| crystal | space group | case | functional | remark | result | experiment |
|---|---|---|---|---|---|---|
| PtIr2CuAl4 | P4mm | - | LDA | - | density of states within about 0.2 eV of the Fermi energy 0.300 states/eV per atom | - |
| HfZrNi4B4 | Cmmm, No. 65 | - | PBEsol | - | ΔH_f -0.70 eV per atom | - |
| GaAlN2 | Pmmn | at 2 GPa | r2SCAN | - | length of lattice vector a 2.915 Å; lattice parameter b 4.118 Å; lattice constant c 5.840 Å; D_calc 5.909 g/cm³; nearest-neighbor distance averaged over all atoms 2.032 Å; min. Al–1NN distance 2.015 Å | - |
| Ti3Pd5 | P4/mmm, No. 123 | +0.8% biaxial strain in the (110) plane | r2SCAN | - | ε_⊥ (normal to the (110) plane) -0.648 % | - |
| Nb4TeS7 | P3m1, No. 156 | - | PET-MAD-S 1.6 (machine-learned potential) | doubtful: it includes the strain energy of another functional's geometry | ΔH_f -1.12 eV per atom | - |
| RbNaIn2Si2 | P4mm, No. 99 | - | PET-OMat-S (machine-learned potential) | - | V/N 29.6 Å³ per atom | - |
| Ag3Co3SeS5 | Cm, No. 8 | - | MACE-MPA-0+D3(BJ) (machine-learned potential) | - | ΔH_f -0.34 eV per atom | - |
| LuCo2BGe | I4mm | - | PBEsol | - | bulk elastic modulus 165 GPa | - |
| SrO | P42/mnm, No. 136 | - | PBEsol | - | V/N 22.1 Å³ per atom | SrO (Fm-3m): volume = 17.18 Å³/atom (diffraction) |
| CaCu2Al3 | P6/mmm, No. 191 | - | PBEsol+D3(BJ) | - | theoretical bandgap energy 0.00 eV | - |
| MgInAlTe4 | I-4, No. 82 | - | HSE06 | - | theoretical minimum direct energy gap 2.387 eV | - |
| NbAs | I41md, No. 109 | - | PBEsol | - | shear modulus (VRH average) 97.37 GPa; Young's modulus (Voigt–Reuss–Hill average) 247.1 GPa; elastic tensor component C11 294.5 GPa; elastic tensor component C12 153.5 GPa; elastic tensor component C13 121.8 GPa; elastic tensor component C33 237.2 GPa | - |